DFT results

We ran PBEsol on CdHgTe2 (space group R3m) and found that its bulk modulus is 42 GPa. When cubic AlAs (+0.75% uniaxial strain along [111]) is calculated with PBEsol, the arithmetic mean of the Voigt and Reuss shear moduli is 39.55 GPa, the isotropic Young's modulus in the Voigt–Reuss–Hill (VRH) scheme is 100.1 GPa, the energy relative to the unstrained structure is 0.488 meV/atom, the tension-positive uniaxial stress is 0.932 GPa and the Poisson's ratio (Voigt–Reuss–Hill average) is 0.265. When unstrained AlAs (F-43m) is measured, the shear modulus is 44 GPa, the Young's modulus is 116 GPa and the Poisson's ratio is 0.27. When rhombohedral TiAlC2 (space group R-3m, rhombohedral) is calculated with PW91, the V/N is 10 Å³/atom. When antifluorite SnMg2 (space group Fm-3m, cubic) (+3% biaxial strain in the (001) plane) is calculated with PET-MAD-S 1.6 (machine-learned potential), the V/N is 27 Å³/atom. Measurements on unstrained SnMg2 (Fm-3m) find a volume of 25.73 Å³/atom (diffraction). When rhombohedral ScCuO2 (space group R-3m, rhombohedral) is calculated with HSE06, the calculated Eg^dir is 3.774 eV. When ScCuO2 (3-layer polytype, R-3m) is measured, the optical gap is 3.88 eV (powder, UV-vis absorption spectra). We ran PBEsol on wurtzite BeS and found that its single-crystal elastic constant C33 is 219.9 GPa, its single-crystal elastic constant C44 is 54.25 GPa, its Poisson's ratio (Voigt–Reuss–Hill average) is 0.226, its longitudinal sound velocity vl (polycrystalline) is 8.735 km/s, its vt (polycrystal) is 5.199 km/s and its Debye temperature ΘD from the average sound velocity is 707.8 K. We ran LDA on B2 AlRh (space group Pm-3m, cubic) (-1.5% uniaxial strain along [111], other dimensions held) and found that its product of resistivity and electron mean free path in the ab plane is 16.69 10⁻¹⁶ Ω m², its ρλ along the c-axis is 16.98 10⁻¹⁶ Ω m², its energy relative to the unstrained structure is 3.931 meV/atom and its tension-positive uniaxial stress is -6.300 GPa. We ran LAK on hexagonal AuScC (space group P6_3mc, hexagonal) and found that its hole effective mass (harmonic mean over directions) is 0.396 mₑ. When tetragonal Al2TaTi (space group P4/mmm, tetragonal) is calculated with r2SCAN, the electronic DOS in a window of about ±0.2 eV centered on the Fermi energy is 0.598 states/eV per atom. When half-Heusler ZnLiP is calculated with PBEsol, the bulk modulus is 70 GPa. We ran PBE on tetragonal HgRb2O2 (space group I4/mmm, tetragonal) and found that its ΔHf is -1.0 eV per atom. We ran PBEsol on HSE06 bands+SOC on antifluorite Be2C (+0.8% biaxial strain in the (001) plane) (remark: doubtful) and found that its electron drift mobility at room temperature, perpendicular to the strain plane is 962.9 cm²/Vs. When hexagonal Ti2CS (space group P6_3/mmc, hexagonal) (+2% biaxial strain in the (0001) plane) is calculated with PW91, the electronic DOS in a window of about ±0.2 eV centered on the Fermi energy is 0.298 states/eV per atom, the energy relative to the unstrained structure is 11.16 meV/atom and the mean in-plane normal stress in the tension-positive convention is 6.932 GPa. We ran RPBE on hexagonal Al3Ir (space group P6_3/mmc, hexagonal) and found that its electronic DOS in a window of about ±0.2 eV centered on the Fermi energy is 0.239 states/eV per atom. We ran PBE+D3 on antifluorite Li2Te (+2.4% uniaxial strain along [111]) (remark: doubtful) and found that its CBM effective mass is 0.31 mₑ. When rhombohedral Hf2CO (space group R3m, rhombohedral) is calculated with r2SCAN, the electronic DOS in a window of about ±0.2 eV centered on the Fermi energy is 0.306 states/eV per atom, the isotropically averaged Drude plasma energy is 3.038 eV, the intraband plasma frequency ωp (E ∥ ab) is 2.897 eV, the c-axis Drude plasma frequency is 3.302 eV, the direction-averaged resistivity scaling figure of merit (ρ0λ) is 24.43 10⁻¹⁶ Ω m² and the product of resistivity and electron mean free path in the ab plane is 28.39 10⁻¹⁶ Ω m².